PBEsol gives AlBAsSb [Pmm2] ((001)-plane biaxial strain: +0.5%) a computed band gap of 0.00 eV.

HSE06+D3(BJ) gives Sn2Se3 [C2/m] a computed band gap of 0.00 eV.

HSE06 gives SnO2 [Pnma] (lattice fixed to that of PbO2) a computed band gap of 1.86 eV. In the lab, unstrained SnO2 (P42/mnm) shows a band gap of 3.5 eV (approximate).

r2SCAN gives Hg3Se2Te [Pmm2] a computed band gap of 0.00 eV.

N12-SX gives PCl3 [P6_3] a computed band gap of 5.37 eV.

LDA gives CdO [I4/m] a computed band gap of 0.19 eV. Experiment gives CdO (Fm-3m) a band gap of 0.8 eV.

HSE06 predicts that zinc-blende InP has a computed band gap of 1.38 eV. As measured, InP (F-43m) has a band gap of 1.35 eV (sphalerite, at Γ).

r2SCAN+SOC gives Nb4B2SnTe [P-6m2] a computed band gap of 0.00 eV.

HSE06 predicts that HfSn2GeO8 [Cmmm] has a computed band gap of 3.67 eV.

LAK gives InGa5P6 [Pmm2] a computed band gap of 2.13 eV.

HSE06 gives SnZn4Te2Se3 [Cm] a computed band gap of 1.82 eV.

r2SCAN+D3(BJ) predicts that BeCd2ZnTe4 [I-4] has a computed band gap of 1.88 eV.